Simulation summary

We ran r2SCAN+rVV10 on orthorhombic Cl4 Li2 Mg1 (space group Imma) and found that its net magnetization is 0.00 μ_B/atom. We ran r²SCAN on NaBaBP2 (space group Fmmm) and found that its net magnetization is 0.00 μ_B/atom. When cubic Pt1 Ru1 Zn6 (space group Fm-3m) is calculated with r²SCAN, the net magnetization is 0.00 μ_B/atom. We ran r2SCAN+rVV10 on AuGaF8 (space group P-1) and found that its net magnetization is 0.00 μ_B/atom. When trigonal O22 Ta7 Y3 (space group P312) is calculated with HSE, the net magnetization is 0.00 μ_B/atom. When orthorhombic Co1 Ga1 Ge3 Ni3 (space group Pmn21) is calculated with r²SCAN (remark: the magnetic order is undecided), the net magnetization is 0.04 μ_B/atom. When trigonal In7 P8 Tl1 (space group P3m1) is calculated with r2SCAN+rVV10, the net magnetization is 0.00 μ_B/atom. We ran r²SCAN on orthorhombic Mg31 O40 Ru1 Zn8 (space group Cmmm) and found that its net magnetization is 0.00 μ_B/atom. We ran r²SCAN on rhombohedral Be32 Ni1 Te32 (space group R3m) and found that its net magnetization is 0.00 μ_B/atom. When Re2FeNi12Rh8B6 (space group Fm-3m) is calculated with r²SCAN, the net magnetization is 0.30 μ_B/atom. We ran r2SCAN+U on Ca10FeMo9O40 (space group I-4) (remark: the magnetic order is undecided) and found that its net magnetization is 0.03 μ_B/atom. We ran r²SCAN on orthorhombic silver antimonate (space group Pmma) and found that its net magnetization is 0.00 μ_B/atom. We ran r²SCAN on LiBe2BO4 (space group Pmn21) and found that its net magnetization is 0.00 μ_B/atom. When tetragonal Ba1 Fe1 La1 O5 Zn1 (space group P4mm) is calculated with HSE, the net magnetization is 0.00 μ_B/atom. We ran r²SCAN on rhombohedral Sc1 Tc2 Ti2 (space group R-3m) and found that its net magnetization is 0.00 μ_B/atom. When rhombohedral As1 Sc2 Te1 (space group R-3m) is calculated with r²SCAN, the net magnetization is 0.00 μ_B/atom. We ran DFT-LDA on monoclinic Hf7 Li8 N12 (space group C2/m) and found that its net magnetization is 0.00 μ_B/atom. We ran r²SCAN on monoclinic Cu1 Ge1 Pt14 (space group P2) and found that its net magnetization is 0.00 μ_B/atom. When trigonal Cs1 La1 Si4 (space group P-3m1) is calculated with r²SCAN, the net magnetization is 0.00 μ_B/atom. When Rb3Bi2ScO6 (space group P-3m1) is calculated with r²SCAN, the net magnetization is 0.00 μ_B/atom. When Co2FeSi (space group F-43m) is calculated with r²SCAN, the net magnetization is 1.34 μ_B/atom. Measurements on Co2FeSi (Fm-3m) find a saturation moment per atom of 1.482 μB (powder, 4.2 K, SQUID magnetometry). When rhombohedral Ac1 N3 W1 (space group R3c) is calculated with r²SCAN, the net magnetization is 0.00 μ_B/atom. We ran r²SCAN on cubic B6 Fe21 Mn2 (space group Fm-3m) (remark: the magnetic order is undecided) and found that its net magnetization is 1.45 μ_B/atom. When MnAuTe4 (space group P2/m) is calculated with GGA-PBEsol, the net magnetization is 0.37 μ_B/atom. When InSbSe3 (space group R-3) is calculated with r2SCAN+rVV10, the net magnetization is 0.00 μ_B/atom. When CoP (space group Pbca) is calculated with r²SCAN, the net magnetization is 0.00 μ_B/atom. We ran HSE on monoclinic Ag1 At1 Mn14 S14 (space group C2) and found that its net magnetization is 0.00 μ_B/atom. We ran r2SCAN+rVV10 on tetragonal Be3 Cd4 S8 Zn1 (space group P-4) and found that its net magnetization is 0.00 μ_B/atom. When tetragonal As4 Cd2 Ge1 Si1 (space group I-42m) is calculated with r²SCAN, the net magnetization is 0.00 μ_B/atom. We ran r²SCAN on Zr2SeS (space group P42/n) (remark: the magnetic order is undecided) and found that its net magnetization is 0.09 μ_B/atom. When Si2(CN2)N2 (space group P42/m) is calculated with r²SCAN, the net magnetization is 0.00 μ_B/atom. We ran GGA-PBEsol on trigonal C6 Ga3 Hf10 Pb1 Sn1 (space group P3m1) and found that its net magnetization is 0.00 μ_B/atom.